First-principles data

| compound | symmetry | case | experimental value | theory | remark | result |
|---|---|---|---|---|---|---|
| cubic TiNbVW | F-43m, no. 216 | biaxially strained by +1.5% in the (001) plane | - | HSE06 | - | volume 15.9 Å³/atom |
| BaSr2Mg2As4 | C2/m | - | - | r2SCAN+SOC | - | ΔH_mix relative to Ba3Mg2As4 (C2/m) and Sr3Mg2As4 (C2/m) 21.91 meV/atom |
| monoclinic Y2C3N6 | C2/m, no. 12 | biaxially strained by -1.5% in the (001) plane | - | HISS | - | lowest zone-center optical phonon frequency (negative if imaginary) 117.3 cm-1 |
| Sn2Ge5C | Cmm2 | +1.6% biaxial strain in the (100) plane | - | LDA | without LO-TO splitting | highest Γ-point phonon frequency 477 cm-1 |
| orthorhombic As2Te5 | Fdd2, no. 43 | - | - | r2SCAN0 | - | calculated minimum direct band gap 2.102 eV |
| rhombohedral YSbO3 | R3m, no. 160 | - | - | MACE-MPA-0 (machine-learned potential) | - | formation energy per atom -2.58 eV per atom |
| rhombohedral Co2GaBiO6 | R3, no. 146 | - | - | LDA | not the ground state | net magnetic moment μ 0.30 μ_B/atom |
| monoclinic HfZrS3Se | Pm, no. 6 | - | - | r2SCAN | - | calculated electronic band gap 1.10 eV |
| Sn3STe3Se2 | P1 | - | - | HSE06+D3(BJ) | doubtful: it includes the strain energy of another functional's geometry | formation energy per atom -0.19 eV per atom |
| tetragonal ordered BaS0.5Se0.5 | P4/mmm, no. 123 | - | - | B3PW91 | - | calculated electronic band gap 3.37 eV |
| rhombohedral NaYSeTe | R3m, no. 160 | - | - | PET-MAD-S 1.6+D3(BJ) (machine-learned potential) | - | Voigt–Reuss–Hill shear modulus 24.86 GPa; VRH Young's modulus 60.90 GPa; single-crystal elastic constant C11 79.46 GPa; single-crystal elastic constant C12 19.31 GPa; single-crystal elastic constant C13 21.03 GPa; single-crystal elastic constant C33 54.65 GPa |
| tetragonal Ti3Cu4 | I4/mmm, no. 139 | biaxially strained by +2% in the (001) plane | - | BLYP | - | net magnetic moment μ 0.05 μ_B/atom |
| eta-AuSn4 | Ccce, no. 68 | under uniaxial strain of -1.5% in the [100] direction | - | MACE-MPA-0 (machine-learned potential) | - | lowest zone-center optical phonon frequency (negative if imaginary) 17.67 cm-1 |
| orthorhombic SmYO2Br2 | Imma, no. 74 | (001) biaxial strain, ε∥ = +1%, ε⊥ = 0 | - | HSE06+D3(BJ) | - | largest atomic spin magnetic moment 4.906 μ_B |
| monoclinic TiS2Br2 | C2/m, no. 12 | - | - | rVV10 | - | compression modulus 26 GPa |
| PtMn | P4/mmm | +0.75% biaxial strain in the (110) plane | unstrained PtMn (P4/mmm): band gap = 0 eV (metallic, no gap) | WC | - | calculated electronic band gap 0.00 eV |